H1 Na1 Rb2 Te1 [P4/mmm]; GGA-PBEsol; theoretical smallest direct gap 1.632 eV
Ca2 Se3 Sr1 [P-3m1]; HSE; theoretical smallest direct gap 3.886 eV
MgGa2SiN4 [I-42m], +3% biaxial strain in the (001) plane; evGW@r2SCAN; theoretical smallest direct gap 4.703 eV
AuSiAs [R3m], -1.5% uniaxial strain along [11-20]; optB88-vdW; theoretical smallest direct gap 1.262 eV
Sb2 Se5 [Fdd2]; HSE; theoretical smallest direct gap 2.090 eV
Ca2 Na1 O1 P1 [P4/mmm]; B3PW91; theoretical smallest direct gap 2.271 eV
Br4 Ca2 Cl2 K1 Na1 [Amm2]; TPSSh; theoretical smallest direct gap 5.537 eV
InN [F-43m], -1.6% biaxial strain in the (001) plane; SCAN0; theoretical smallest direct gap 1.419 eV [experiment: unstrained InN (zincblende, F-43m): band gap = 0.61 eV (direct)]
Be3 Hg2 S6 Zn1 [P3m1]; DFT-LDA; theoretical smallest direct gap 0.289 eV
zincblende GaN [F-43m], +3% [111] uniaxial strain; DD-PBE0; theoretical smallest direct gap 2.721 eV [experiment: unstrained GaN (zincblende, F-43m): band gap = 3.28 eV]
Bi1 O8 Sb3 [C2], +1% (001) biaxial strain; DFT-LDA; theoretical smallest direct gap 2.357 eV
Ca1 S2 Sr1 [R-3m]; DD-RSH-CAM; theoretical smallest direct gap 4.778 eV
Ga2Al2B3As7 [I-4m2]; DFT-LDA; theoretical smallest direct gap 0.618 eV
Po2 S1 Se1 Zn4 [I-4], +3% [110] uniaxial strain; r²SCAN; theoretical smallest direct gap 0.804 eV
SrZrPbO5 [P-1], on the lattice of CaZrPbO5; r²SCAN; theoretical smallest direct gap 1.988 eV
Ag1 Cu1 Se4 Si1 Zn1 [I-4]; HSE03+SOC; theoretical smallest direct gap 1.170 eV; hole mass (harmonic mean over directions) 0.311 m_e; shear modulus (Hill average) 23.42 GPa; Young's modulus (Hill average) 62.13 GPa; elastic constant C11 80.09 GPa; elastic constant C12 49.69 GPa
F1 La1 Se1 [P4/nmm], in the unit cell of YSeF; rev-vdW-DF2; theoretical smallest direct gap 0.473 eV [experiment: unstrained F1 La1 Se1 (P4/nmm): band gap = 2.2 eV]
Ba1 C1 O3 [R32]; DD-PBE0; theoretical smallest direct gap 7.930 eV
Ba1 Ca1 P2 Zn1 [Cmc21]; AK13; theoretical smallest direct gap 1.698 eV
InGa2AlSb4 [I-4]; PBEsol+D3(BJ); theoretical smallest direct gap 0.233 eV
B1 Ga4 P5 [I-4], in the unit cell of Ga4BAs5; HISS; theoretical smallest direct gap 2.842 eV
Be1 Te4 Zn3 [P3m1]; GGA-PBEsol; theoretical smallest direct gap 1.559 eV
Al1 Ga2 N3 [I-4m2]; GW (G0W0@r2SCAN); theoretical smallest direct gap 4.044 eV [experiment: Al1 Ga2 N3 (alloy, P63mc): band gap = 4.09 eV (film, photoluminescence peak)]
Ag1 I5 Zn2 [P1], under 3 GPa; HSE; theoretical smallest direct gap 3.178 eV